{"compound": "LiGaTe2 (lithium gallium ditelluride)", "space_group": "P-4m2", "method": "DFT-r2SCAN", "mean phonon thermal conductivity κph at a temperature of 300 K [W/m-K]": 11.43, "lattice thermal conductivity perpendicular to the c axis at 300 K [W/m-K]": 14.51, "κL,c(300 K) [W/m-K]": 5.270, "orientation-averaged phonon thermal conductivity at 300 K for isotopically pure material [W/m-K]": 12.03}
{"compound": "HfPdCuSi2", "space_group": "I-4m2", "method": "DFT-HSE06", "average volume per atom [A^3/atom]": 14.9}
{"compound": "AlInGaBSb4", "space_group": "Pm", "method": "PET-MAD-S 1.6 (machine-learned potential)", "bulk modulus B [GPa]": 55}
{"compound": "CdSb2", "space_group": "I4122", "method": "PET-OMAD-S (machine-learned potential)", "average volume per atom [A^3/atom]": 30.6}
{"compound": "Ni4Ag4Ge", "space_group": "I4/mmm", "method": "HISS", "remark": "doubtful: it relaxed to a cell whose proportions differ from the given one's by over 8%", "theoretical VBM–CBM gap [eV]": 0.00}
{"compound": "Ti2Se", "space_group": "P63/mmc", "system": "-3.6% biaxial strain in the (0001) plane", "method": "rev-vdW-DF2", "average volume per atom [A^3/atom]": 16.5, "observed": "unstrained Ti2Se (Pnnm): volume = 16.46 Å³/atom (diffraction)"}
{"compound": "Ga3Al3Sb5As", "space_group": "P3m1", "method": "DFT-r2SCAN", "hole eff. mass (directional harmonic avg.) [mₑ]": 0.153}
{"compound": "B3N2P", "space_group": "I-4m2", "method": "DSH", "theoretical VBM–CBM gap [eV]": 2.37}
{"compound": "Pb2CdSn2S5", "space_group": "R-3m", "method": "r2SCANh+SOC", "theoretical minimum vertical band gap [eV]": 0.554}
{"compound": "SrPbSn2O6", "space_group": "R3", "system": "under uniaxial strain of -0.8% in the [0001] direction", "method": "DFT-r2SCAN", "softest optical mode frequency at q = 0 (negative if unstable) [1/cm]": 92.13, "mean clamped-ion dielectric constant": 4.291, "directionally averaged long-wavelength refractive index": 2.071, "double refraction (ne − no)": -0.025}
{"compound": "ZnNiP", "space_group": "F-43m", "method": "DFT-PBEsol", "remark": "without LO-TO splitting", "top zone-centre optical mode [1/cm]": 297}
{"compound": "MgCdPt2O6", "space_group": "R3", "method": "MACE-MPA-0+D3(BJ) (machine-learned potential)", "ΔHf [eV atom⁻¹]": -1.16}
{"compound": "Nb3Ru", "space_group": "Pm-3n", "method": "DFT-r2SCAN", "ΔHf [eV atom⁻¹]": -0.25}
{"compound": "Hf2Zr2Al3", "space_group": "P6/mmm", "method": "DFT-HSE06", "softest optical mode frequency at q = 0 (negative if unstable) [1/cm]": 113.0}
{"compound": "FrInO2", "space_group": "I-42d", "method": "r2SCAN+D3(BJ)-ATM", "mean clamped-ion dielectric constant": 3.723, "directionally averaged long-wavelength refractive index": 1.930, "double refraction (ne − no)": -0.039}
{"compound": "HfTiS4", "space_group": "C2/c", "system": "lattice fixed to that of HfZrS4", "method": "r2SCAN+rVV10", "softest optical mode frequency at q = 0 (negative if unstable) [1/cm]": 35.91}
{"compound": "Cs2K3NaH4Br2", "space_group": "Amm2", "method": "DFT-HSE06", "remark": "doubtful", "hole eff. mass (directional harmonic avg.) [mₑ]": 2.368}
{"compound": "CuIn", "space_group": "P63/mmc", "system": "under uniaxial strain of -3% in the [1-100] direction", "method": "DFT-HSE06", "remark": "doubtful: the k-mesh, or the interpolation on it, may be too coarse", "average volume per atom [A^3/atom]": 19.1}
{"compound": "Cu2HgPbS4", "space_group": "I-42m", "system": "4 GPa", "method": "SevenNet-0 (machine-learned potential)", "remark": "without LO-TO splitting", "top zone-centre optical mode [1/cm]": 284}
{"compound": "MoSeTe", "space_group": "R3m", "system": "+3% biaxial strain in the (0001) plane", "method": "rev-vdW-DF2", "strain perpendicular to the (0001) plane [%]": -2.070}
{"compound": "ScAgTe2", "space_group": "R3m", "method": "DFT-HSE06", "theoretical VBM–CBM gap [eV]": 1.02}
{"compound": "Au3VSSe3", "space_group": "R3m", "method": "PBEsol+U", "theoretical minimum vertical band gap [eV]": 0.978}
{"compound": "Sc2In3Ga3N8", "space_group": "P3m1", "method": "DFT-HSE06", "softest optical mode frequency at q = 0 (negative if unstable) [1/cm]": 44.54}
{"compound": "B8 baria", "system": "under uniaxial strain of -1.2% in the [1-100] direction", "method": "SG4", "strain energy [meV per atom]": 0.766, "axial stress under uniaxial loading (tensile positive) [GPa]": -0.866}
{"compound": "Pb3SnS4", "space_group": "Amm2", "method": "r2SCAN0+SOC", "theoretical minimum vertical band gap [eV]": 1.879}
{"compound": "CdCu4S4Se", "space_group": "R3m", "method": "r2SCAN+rVV10", "theoretical VBM–CBM gap [eV]": 0.00}
{"compound": "ZrAuGa2", "space_group": "P4/mmm", "method": "DFT-PBEsol", "remark": "without LO-TO splitting", "top zone-centre optical mode [1/cm]": 226}
{"compound": "TaHfMo2P4", "space_group": "Amm2", "method": "DFT-r2SCAN", "ΔHf [eV atom⁻¹]": -0.90}
{"compound": "Ag2ZnGeTe4", "space_group": "I-42m", "method": "DFT-HSE06", "remark": "doubtful", "theoretical minimum vertical band gap [eV]": 0.375}
{"compound": "AlGaTe3", "space_group": "Cc", "system": "+2% isotropic strain within the (100) plane", "method": "DFT-r2SCAN", "strain energy [meV per atom]": 4.452, "mean in-plane stress σ∥ (positive = tensile) [GPa]": 1.033}
{"compound": "LuLi5F8", "space_group": "I-4m2", "method": "SevenNet-l3i5 (machine-learned potential)", "ΔHf [eV atom⁻¹]": -3.29}
{"compound": "Ga3AlN2As2", "space_group": "Cmm2", "method": "DFT-r2SCAN", "remark": "without LO-TO splitting", "top zone-centre optical mode [1/cm]": 529}